Calculated properties

## W3B in Cmcm, (010) surface, 4.6 Å film
DFT-r2SCAN results
work function: 4.82 eV

## Hf6 N1 Zr2 (111) surface in Fm$\bar{3}$m, 10.3 Å film
optB88-vdW results
work function: 4.86 eV

## V3C2 in Cmcm, (010) surface, 4.6 Å film
r2SCAN+rVV10 results
work function: 4.78 eV

## In1 Pd3 (311) surface in Pm$\bar{3}$m, 7.2 Å film
r2SCAN+SOC results
work function: 4.54 eV

## hcp Ca (0001) surface, 9.6 Å film
r2SCAN+D4 results
work function: 3.10 eV
experiment: Ca (Fm-3m): work function = 2.87 eV

## ScNbP in Pnma, (010) surface, 3.5 Å film
DFT-PBEsol results
work function: 3.27 eV

## Rh3 W1 (10$\bar{1}$0) surface in P6$_{3}$/mmc, 9.4 Å film
DFT-r2SCAN results
work function: 4.84 eV

## B4 Mn2 Mo1 (100) surface in Immm, 4.5 Å film
DFT-HSE06 results
remark: doubtful
work function: 4.97 eV

## Pd4 Pt5 Ru1 (110) surface in P4/mmm, 3.9 Å film
DFT-PBEsol results
work function: 5.52 eV

## Mn1 Sb1 Ti1 (001) surface in Pnma, 11.7 Å film
DFT-r2SCAN results
remark: doubtful
work function: 4.20 eV

## P1 Sr2 (11$\bar{2}$0) surface in R$\bar{3}$m, 6.7 Å film
DFT-HSE06 results
work function: 2.40 eV

## Co1 Ge2 La1 (001) surface in Cmcm, 12.6 Å film
DFT-HSE06 results
work function: 3.82 eV